Ga2Cu2STe3 (space group C2), +1% biaxial strain in the (001) plane
functional: DFT (r2SCAN)
remark: without LO-TO splitting
top optical phonon: 293 cm⁻¹

HfCuZn6 (space group P4/mmm)
functional: DFT (PBEsol)
remark: without LO-TO splitting
top optical phonon: 210 cm⁻¹

SnZr2Ba3O9 (space group P-3m1)
functional: PET-OMAD-S (machine-learned potential)
remark: without LO-TO splitting
top optical phonon: 760 cm⁻¹

rock-salt indium arsenide, +2% biaxial strain in the (001) plane, other dimensions held
functional: hybrid DFT (HSE06)
remark: without LO-TO splitting
top optical phonon: 118 cm⁻¹
experiment: unstrained InAs (zinc blende, F-43m): highest zone-centre phonon = 217.3 cm⁻¹ (300 K, Raman)

Zn2PbBeS4 (space group I-42m)
functional: PET-OMat-S (machine-learned potential)
remark: without LO-TO splitting
top optical phonon: 496 cm⁻¹

WTi3C2As2 (space group P3m1)
functional: DFT (PBEsol)
remark: without LO-TO splitting
top optical phonon: 656 cm⁻¹

Pb2HgZnTe4 (space group Pmm2)
functional: PET-OMAD-S (machine-learned potential)
remark: doubtful: it relaxed to a cell whose proportions differ from the given one's by over 8%; without LO-TO splitting
top optical phonon: 169 cm⁻¹

Ga3Co4Mn (space group R-3m)
functional: DFT (PBEsol)
remark: without LO-TO splitting
top optical phonon: 269 cm⁻¹

Ga3InSb4 (space group Amm2)
functional: PET-OMAD-S+D3(BJ) (machine-learned potential)
remark: without LO-TO splitting
top optical phonon: 218 cm⁻¹

HfSnGe2O8 (space group Cmmm)
functional: DFT (r2SCAN)
remark: without LO-TO splitting
top optical phonon: 820 cm⁻¹

In2Pt2CdMg (space group P-4m2), -2% biaxial strain in the (001) plane
functional: PET-OMAD-S (machine-learned potential)
remark: without LO-TO splitting
top optical phonon: 242 cm⁻¹

InAg2PdCo (space group P3m1), +2.4% biaxial strain in the (0001) plane
functional: MACE-MPA-0 (machine-learned potential)
remark: without LO-TO splitting
top optical phonon: 171 cm⁻¹

Mg3BaS4 (space group P63/mmc), on the lattice of BaMg3Se4
functional: DFT (PBEsol)
remark: without LO-TO splitting
top optical phonon: 312 cm⁻¹

V4MoHf (space group F-43m)
functional: hybrid DFT (HSE06)
remark: without LO-TO splitting
top optical phonon: 320 cm⁻¹

GaSeBr (space group P21/m)
functional: r²SCAN+D3(BJ)
remark: without LO-TO splitting
top optical phonon: 331 cm⁻¹

Hg5CdS2Se4 (space group P1), +1% biaxial strain in the (001) plane
functional: PET-MAD-S 1.6 (machine-learned potential)
remark: without LO-TO splitting
top optical phonon: 251 cm⁻¹